{"formula": "ordered PbSe₀.₅Te₀.₅", "sg": "No. 59", "xc": "LDA", "theoretical band gap Eg [eV]": 0.00, "measured": "PbSe0.5Te0.5 (alloy, Fm-3m): band gap 0.3 eV (300 K, optical gap)"}
{"formula": "C₃FN", "sg": "No. 11", "xc": "r²SCAN+D3(BJ)", "theoretical band gap Eg [eV]": 4.77}